First-principles data

Task: estimate the DFT (r2SCAN) result for ScRhAu2 intermetallic (P4/mmm) (uniaxial strain ε = -3% along [110]) (remark: doubtful).
Answer: strain-induced change in total energy 7.325 meV/atom

Task: estimate the PET-OMAD-S (machine-learned potential) result for Ti2MoAl2 (Amm2).
Answer: heat of formation -0.2 eV atom⁻¹

Task: estimate the B3PW91 result for ordered Ga0.25Al0.75Sb0.75As0.25 (R3m).
Answer: theoretical direct band gap 1.260 eV

Q: What does AM05 give for Ba2BrH3 (P-3m1) (strained +4.5% in shear between [11-20] and [1-100])?
A: The lowest q = 0 optical phonon frequency ν_opt (minus sign if imaginary) is 65.26 cm⁻¹, the ⟨ε∞⟩ is 4.466 and the static refractive index n(0) averaged over directions is 2.113.

Q: What does SCAN+rVV10 give for c-boron arsenide (uniaxial strain ε = +2% along [001])?
A: The theoretical direct band gap is 3.424 eV.
As measured, unstrained BAs (zinc blende, F-43m) has a smallest direct gap of 4.12 eV (300 K, spectroscopic ellipsometry).

Task: estimate the PET-OMAD-S (machine-learned potential) result for Ti2TaMo3 intermetallic (Cmmm) (uniaxial strain ε = -1% along [100]) (remark: without LO-TO splitting).
Answer: maximum zone-center phonon frequency (no LO-TO splitting) 270 cm⁻¹

Task: estimate the hybrid DFT (HSE06) result for ZrZn5 (Cmmm).
Answer: density of states within about 0.2 eV of the Fermi energy 0.311 states/eV per atom, Hill-averaged shear modulus GH 52.46 GPa, aggregate Young's modulus Y (VRH) 131.8 GPa, Poisson's ratio νH in the Hill approximation 0.256, longitudinal sound speed in the polycrystalline material 4.729 km/s and polycrystalline shear wave velocity 2.707 km/s

Q: What does DFT-LDA give for Ta2CdCl6 (tantalum cadmium chloride) (C2/m) (lattice fixed to that of V2CdCl6)?
A: The theoretical electronic band gap is 0.0 eV.

Task: estimate the HISS result for NaNiCl3 (sodium nickel chloride) (R-3).
Answer: atomic volume 21 A^3/atom

Q: What does DFT (PBEsol) give for ordered Ge0.25Si0.75 (R-3) ((0001) in-plane biaxial strain of +0.5%)?
A: The atomic volume is 19 A^3/atom.

Q: What does GFN1-xTB (tight binding) give for 4H-germanium (P6_3/mmc) (uniaxial strain ε = -1.6% along [11-20])?
A: The strain-induced change in total energy is 1.811 meV/atom and the stress along the uniaxial loading direction (positive for tension) is -1.516 GPa.

Task: estimate the r2SCAN+D3(BJ)-ATM result for ordered Ca0.25Sr0.75S (P4/mmm) (+3% biaxial (100) strain at constant perpendicular cell length).
Answer: lowest q = 0 optical phonon frequency ν_opt (minus sign if imaginary) 63.61 cm⁻¹, ⟨ε∞⟩ 4.273 and static refractive index n(0) averaged over directions 2.067

Task: estimate the DFT-LDA result for HfCo2Cu intermetallic (P4/mmm) (lattice fixed to that of HfRh2Cu).
Answer: net magnetic moment μ 0.2 μB per atom

Q: What does DFT (r2SCAN) give for Y3NiAl5 intermetallic (P-62m)?
A: The density of states within about 0.2 eV of the Fermi energy is 0.309 states/eV per atom.

Task: estimate the HSE12 result for ordered Cd0.5Hg0.5S (P3m1).
Answer: theoretical electronic band gap 1.4 eV

Task: estimate the DFT (r2SCAN) result for ZnPbF6 (zinc lead fluoride) (R-3).
Answer: atomic volume 14 A^3/atom
Experimentally, it has a volume of 13.86 Å³/atom (diffraction).

Q: What does DFT (PBEsol) give for SrYRu2Si2 (strontium yttrium ruthenium silicide) (P4mm) (lattice fixed to that of LaYRu2Si2)?
A: The out-of-plane (c-axis) ρλ product is 15.50 10⁻¹⁶ Ω m².

Task: estimate the hybrid DFT (HSE06) result for ordered In0.2Ga0.4Al0.4As (R3m).
Answer: theoretical electronic band gap 1.2 eV

Task: estimate the LDA+U result for DyTi2Co2 intermetallic (I4/mmm).
Answer: net magnetic moment μ 1.0 μB per atom

Q: What does DFT (r2SCAN) give for AlCu2Mn Heusler alloy?
A: The heat of formation is -0.2 eV atom⁻¹.

Q: What does r2SCAN+D3(BJ) give for ordered In0.5Ga0.5Se0.75Te0.25 (Cm) ((100) in-plane biaxial strain of +1%)?
A: The strain-induced change in total energy is 1.697 meV/atom and the mean in-plane stress (negative in compression) is 0.932 GPa.

Task: estimate the rMGGAC result for HNaPRb (P3m1).
Answer: reciprocal of the direction-averaged inverse hole effective mass 1.326 mₑ

Task: estimate the optB88-vdW result for V3Mo5 intermetallic (P4/mmm) (external pressure of 12 GPa) (remark: doubtful: the average over energy may be far from the value at the Fermi level itself, and can even change the other way).
Answer: density of states within about 0.2 eV of the Fermi energy 0.549 states/eV per atom

Q: What does DFT (r2SCAN) give for CaRh2GaSi (calcium rhodium gallium silicide) (I4mm) (external pressure of 5 GPa)?
A: The unit-cell edge length a is 4.103 Å, the lattice constant c is 9.911 Å, the volumetric mass density is 6.840 g/cc and the mean NN distance is 2.513 Å.